Calculated properties

1. Na3B7O12 (F-43c): r²SCAN volume 11.5 Å3/atom; vs experiment: Na3B7O12 (P-1): volume = 10.55 Å³/atom (diffraction)